DFT results

Calculations on TiTaGe (space group P-62m) with r²SCAN yield a unit-cell parameter a of 6.868 angstrom, a cell length c of 3.588 angstrom, a calculated density of 10.24 g/cm^3, a mean nearest-neighbor separation of 2.604 angstrom and a Ti–neighbour distance averaged over the 12 closest atoms of 2.861 angstrom.
With r²SCAN, we obtain for Ag on the Zn site (next to 2 Pd and 10 Zn) in PdZn8 (space group I4/mmm) (1 in every 24 substituted) a unit-cell parameter a of 8.171 angstrom, a cell length c of 3.785 angstrom, a mean dopant–neighbour distance over the 12 closest atoms of 2.740 angstrom and a volumetric strain based on volume per atom of 1.052 %.
With r2SCAN+rVV10, we obtain for AlGeTe3 (space group Cmc2_1) a unit-cell parameter a of 4.051 angstrom, a unit-cell edge length b of 21.55 angstrom, a cell length c of 6.910 angstrom, a calculated density of 5.312 g/cm^3, a mean nearest-neighbor separation of 2.661 angstrom and an average layer-to-layer distance of 10.77 angstrom.
With r²SCAN, we obtain for Zn on the Cd site in Cd2MnSbO6 (space group C2/m) (1 in every 8 substituted) (remark: not the ground state) a unit-cell parameter a of 9.529 angstrom, a unit-cell edge length b of 5.422 angstrom, a cell length c of 5.259 angstrom, a mean dopant–neighbour distance over the 5 closest atoms of 2.136 angstrom and a volumetric strain based on volume per atom of -0.918 %.
With r²SCAN, we obtain for MgLaIrSi2 (space group I-4m2) a unit-cell parameter a of 4.156 angstrom, a cell length c of 10.80 angstrom, a calculated density of 7.332 g/cm^3, a mean nearest-neighbor separation of 2.639 angstrom and a min. internuclear distance of 2.461 angstrom.
With r²SCAN, we obtain for Zr5Sn3C (space group P6_3/mcm) a unit-cell parameter a of 8.478 angstrom and a cell length c of 5.852 angstrom. Measurements on it find a = 8.427, c = 5.8 Å (diffraction).
Calculations on LiCO2 (space group P2_1/c) with PBEsol yield a unit-cell parameter a of 3.990 angstrom, a unit-cell edge length b of 4.761 angstrom and a cell length c of 9.845 angstrom. Measurements on it find a = 3.4 Å (diffraction, on the paper's own axes).
Calculations on In on the Ag site (13-fold site) in Pd2Ag7 (space group P-62m) (1 in every 21 substituted) with r²SCAN yield a unit-cell parameter a of 7.876 angstrom, a cell length c of 2.857 angstrom, a mean dopant–neighbour distance over the 13 closest atoms of 2.950 angstrom and a volumetric strain based on volume per atom of 0.813 %.